Simulation summary

PBEsol gives fluorite-type SrCl2 (biaxially strained by +2% in the (001) plane) a calculated density of 3.112 g cm⁻³, a ⟨dNN⟩ of 3.018 Å, a shortest Cl–X distance (X in the first shell) of 3.018 Å, a first-shell Cl bond distance (max.) of 3.018 Å and an out-of-plane strain normal to (001) of -1.083 %. Experimentally, unstrained SrCl2 (fluorite, Fm-3m) has a density of 3.052 g/cm³ (300 K, X-ray).
PBEsol predicts that Ca1 H1 Sc1 Si1 (P-6m2, no. 187) has a calculated density of 2.557 g cm⁻³, a ⟨dNN⟩ of 2.356 Å, a lattice parameter a of 4.500 Å, a lattice parameter c of 4.226 Å and an average distance from the Sc site to its first coordination shell of 2.113 Å.
PBEsol predicts that ordered Mo0.5W0.5C (P-6m2, no. 187) has a calculated density of 12.34 g cm⁻³, a ⟨dNN⟩ of 2.184 Å, a lattice parameter a of 2.895 Å, a lattice parameter c of 11.27 Å and a mean Mo-site bond distance (CN = 6) of 2.183 Å.
PBEsol predicts that Au2 Mg1 (Fd-3m, no. 227) has a calculated density of 12.25 g cm⁻³, a ⟨dNN⟩ of 2.873 Å, a lattice parameter a of 7.684 Å and a mean Au-site bond distance (CN = 6) of 2.717 Å.
PBEsol gives B1 CaSe (ε_[001] = +1%, uniaxial) a calculated density of 3.896 g cm⁻³, a ⟨dNN⟩ of 2.927 Å, a shortest Se–X distance (X in the first shell) of 2.927 Å, a first-shell Se bond distance (max.) of 2.961 Å and an average Poisson strain of -0.135 %. When unstrained CaSe (B1, Fm-3m) is measured, the density is 3.77 g/cm³.
r²SCAN predicts that As1 Li3 (P63/mmc, no. 194) has a calculated density of 2.508 g cm⁻³, a ⟨dNN⟩ of 2.535 Å, a lattice parameter a of 4.342 Å, a lattice parameter c of 7.766 Å and a mean As-site bond distance (CN = 11) of 2.692 Å. As measured, it has a density of 2.42 g/cm³ (hexagonal, calculated from crystal structure) and a = 4.396 Å (Na3As type).
PBEsol gives ordered ScSb0.75P0.25 (Pm-3m, no. 221) a calculated density of 5.216 g cm⁻³, a ⟨dNN⟩ of 2.841 Å, a lattice parameter a of 5.682 Å, a mean interatomic distance between antimony and its 6 nearest neighbouring atoms of 2.841 Å and a mean interatomic distance between phosphorus and its 6 nearest neighbouring atoms of 2.841 Å.
PBEsol gives cubic Laves phase LuAl2 (Fd-3m) a calculated density of 6.736 g cm⁻³, a ⟨dNN⟩ of 2.868 Å, a lattice parameter a of 7.672 Å and a mean Lu-site bond distance (CN = 16) of 3.216 Å. In experiments on it, the density is 6.552 g/cm³ (X-ray density) and a = 7.742 Å (powder XRD).
PBEsol predicts that Fe1 Nb4 Ru3 Sb4 (P-43m, no. 215) has a calculated density of 9.052 g cm⁻³, a ⟨dNN⟩ of 2.594 Å, a lattice parameter a of 6.068 Å, a mean interatomic distance between iron and its 8 nearest neighbouring atoms of 2.578 Å and a mean interatomic distance between ruthenium and its 8 nearest neighbouring atoms of 2.644 Å.
PBEsol predicts that B1 N1 (F-43m, no. 216) (ε_[001] = +3.6%, uniaxial) has a calculated density of 3.430 g cm⁻³, a ⟨dNN⟩ of 1.575 Å, a shortest B–X distance (X in the first shell) of 1.575 Å, a first-shell B bond distance (max.) of 1.575 Å and an average Poisson strain of -0.590 %. When unstrained B1 N1 (cubic (borazon), F-43m) is measured, the density is 3.45 g/cm³ (single crystal).
r²SCAN gives SrGa2 (P6/mmm) a calculated density of 4.892 g cm⁻³, a ⟨dNN⟩ of 2.812 Å, a lattice parameter a of 4.318 Å, a lattice parameter c of 4.774 Å and a mean Sr-site bond distance (CN = 12) of 3.451 Å. Experimentally, SrGa2 (P6/mmm) has a = 4.344, c = 4.732 Å (AlB2 type).
r²SCAN gives CdPb (P4/mmm) a calculated density of 9.865 g cm⁻³, a ⟨dNN⟩ of 3.334 Å, a mean interatomic distance between lead and its 12 nearest neighbouring atoms of 3.365 Å and a mean interatomic distance between cadmium and its 12 nearest neighbouring atoms of 3.365 Å.
PBEsol gives rock-salt ScS (ε_[110] = +0.75%, uniaxial) a calculated density of 3.743 g cm⁻³, a ⟨dNN⟩ of 2.572 Å, a shortest S–X distance (X in the first shell) of 2.572 Å, a first-shell S bond distance (max.) of 2.577 Å and an average Poisson strain of -0.233 %. In the lab, unstrained ScS (Fm-3m) shows a density of 3.59 g/cm³ (pycnometry).
PBEsol predicts that antifluorite Mg2Si (ε_[001] = -3%, uniaxial) has a calculated density of 2.057 g cm⁻³, a ⟨dNN⟩ of 2.720 Å, a shortest Mg–X distance (X in the first shell) of 2.720 Å, a first-shell Mg bond distance (max.) of 2.720 Å and an average Poisson strain of 0.563 %. Measurements on unstrained Mg2Si (cubic, Fm-3m) find a density of 1.94 g/cm³ (298 K).
r²SCAN gives Cs3 Sb1 (P63/mmc, no. 194) a calculated density of 3.839 g cm⁻³, a ⟨dNN⟩ of 3.877 Å, a lattice parameter a of 6.645 Å, a lattice parameter c of 11.77 Å and an average distance from the Cs site to its first coordination shell of 4.213 Å. Experimentally, Cs3 Sb1 (phase not stated) has a density of 4.54 g/cm³ (X-ray density).
PBEsol gives AuCu3-type ScPd3 a calculated density of 9.857 g cm⁻³, a ⟨dNN⟩ of 2.789 Å, a lattice parameter a of 3.944 Å and a mean Sc-site bond distance (CN = 12) of 2.789 Å. In the lab, it shows a = 3.958 Å (diffraction).